DFT-LDA gives BaGaNiPd [#160] a volume of 21 Å³ per atom.
DFT (r2SCAN) predicts that Bi4Ir4S3Se [#146] has a volume of 20 Å³ per atom.
r2SCAN+D3(BJ)-ATM gives Ga3In2P4Sb [#160] (+0.8% biaxial strain parallel to (0001)) a volume of 24 Å³ per atom.
MACE-MPA-0 (machine-learned potential) predicts that BNaO2 [#9] has a volume of 13 Å³ per atom. In the lab, BNaO2 (R-3c) shows a volume of 11.08 Å³/atom (diffraction).
PET-MAD-S 1.6 (machine-learned potential) predicts that GeS4Sn [#82] has a volume of 26 Å³ per atom.
DFT (PBEsol) predicts that VHf2NbC4 [Cmmm] has a volume of 11 Å³ per atom.
DFT (r2SCAN) gives Mn2Mo [I4/mmm] (remark: doubtful) a volume of 14 Å³ per atom.
DFT (PBEsol) gives NZr2 [#141] a volume of 16 Å³ per atom.